TlAsS2 (P21/c): theory against experiment

Band gap. Calculations give 2.10 eV with HSE06 with spin-orbit coupling, on the r2SCAN+rVV10 structure, 2.18 eV with HSE06 hybrid DFT, 6.52 eV with LC-ωPBE, on the r2SCAN+rVV10 structure, 1.32 eV with GGA-PBEsol, 1.63 eV with revTPSS, 1.73 eV with GGA-PBE, 1.47 eV with optB86b-vdW, 2.37 eV with TASK, on the r2SCAN+rVV10 structure, 3.00 eV with r2SCAN0, on the r2SCAN+rVV10 structure, 1.58 eV with OFR2, 1.07 eV with DFT-LDA, 1.54 eV with vdW-DF2, 3.18 eV with PBE0 and 1.93 eV with r2SCAN meta-GGA. In the lab it is 1.8 eV (lorandite) and 2.25 eV (lorandite, single crystal, polarized optical spectroscopy).

Volume. Calculations give 28.23 Å³/atom with HSE06 hybrid DFT, 30.64 Å³/atom with BEEF-vdW, 26.11 Å³/atom with revTPSS, 27.24 Å³/atom with r2SCAN0, 27.12 Å³/atom with r2SCAN meta-GGA, 23.44 Å³/atom with DFT-LDA, 25.86 Å³/atom with optB86b-vdW, 24.95 Å³/atom with GGA-PBEsol, 28.96 Å³/atom with GGA-PBE, 30.74 Å³/atom with vdW-DF2, 25.58 Å³/atom with HSEsol, 28.26 Å³/atom with PBE0, 26 Å³/atom with r2SCAN+D3 and 26.78 Å³/atom with rVV10. Experiment gives 25.76 Å³/atom (diffraction), 25.86 Å³/atom (diffraction) and 25.65 Å³/atom (diffraction).

Density. Calculations give 5.26 g/cm³ with r2SCAN meta-GGA and 5.54 g/cm³ with r2SCAN+rVV10. Measurements give 5.53 g/cm³ (lorandite), 5.529 g/cm³ (lorandite) and 5.5 g/cm³ (lorandite).